compound, space group, system, experimental value, functional, remark, volume [Å³ per atom]
ordered Hf0.25Ti0.75O2, #12, +2.4% biaxial strain in the (001) plane, -, DFT-PBEsol, -, 11.0
Al2As3Ga, #156, -, -, SevenNet-l3i5 (machine-learned potential), -, 23.7
Cd3SeTe2, #156, +2% uniaxial strain along [0001], -, PET-MAD-S 1.6 (machine-learned potential), -, 33.3
OsSb2, #58, -, volume = 21.26 Å³/atom (diffraction), optB88-vdW, -, 22.8
AlIn5P6, #115, +1.2% uniaxial strain along [001], -, MACE-MPA-0 (machine-learned potential), -, 25.7
GeSSn4Te4, #160, +3% biaxial strain in the (11-20) plane, -, DFT-PBE, -, 31.9
CdMnTe2, #166, -, -, MACE-MPA-0 (machine-learned potential), -, 26.7
NiAs-type CrTe, #194, -1% biaxial strain in the (0001) plane, unstrained CrTe (P63/mmc): volume = 21.31 Å³/atom (diffraction), PET-OMat-S (machine-learned potential), not the ground state, 23.0
Co3FeMnNi3, #115, -, -, DFT-PBEsol, -, 10.6
GeHfN4Sn2, #8, -, -, DFT-r2SCAN, -, 15.4
Hf2N6VZr3, #5, -3% uniaxial strain along [010], -, MACE-MPA-0 (machine-learned potential), -, 11.4
ZrTiCl8, P2, +1% biaxial strain in the (001) plane, -, r2SCAN+D3(BJ), -, 26.3